- InAlO₃ in P6₃/mmc, neutral native O interstitial, 30-atom cell, from the pure elements: DFT-PBEsol E_form 1.99 eV
- YCN in C2/m, (010) face, 7.4 Å film: DFT-PBEsol CBM depth below vacuum 2.73 eV
- γ-MoC in P-6m2, (11-20) surface, 7.2 Å film: DFT (r2SCAN) calculated band gap E_g 0.00 eV [measured: bulk MoC (NaCl type, Fm-3m): band gap = 0 eV (a metal, no gap)]
- Li2ClI in R-3m, (11-20) surface, 4.0 Å film: DFT-PBE mean distance to the closest neighbouring atom 2.415 Å, slab thickness between the outermost nuclei 2.892 Å, minimum distance between any two atoms 2.323 Å
- Nb₄CNS₂ in P3̄m1: MACE-MPA-0 (machine-learned potential) incompressibility 167 GPa
- magnesium stannide (Mg₂Sn) in P6̄2m, (101̄0) face, 19.4 Å film: AM05 (remark: doubtful: it includes the strain energy of another functional's geometry) surface energy 0.66 J/m2
- rhombohedral germanium selenide in R3m, two-dimensional (2D) nanosheet, 1 layer: DFT (LDA) calculated band gap E_g 2.11 eV [measured: GeSe (Pnma): band gap = 1.26 eV (nanostructure, 4 layers, diffuse reflectance)]
- GeSb₂S₂Te₂ in R3m, Cu dopant on a Ge site, 1 in 4: DFT (LDA) substitutional energy 0.92 eV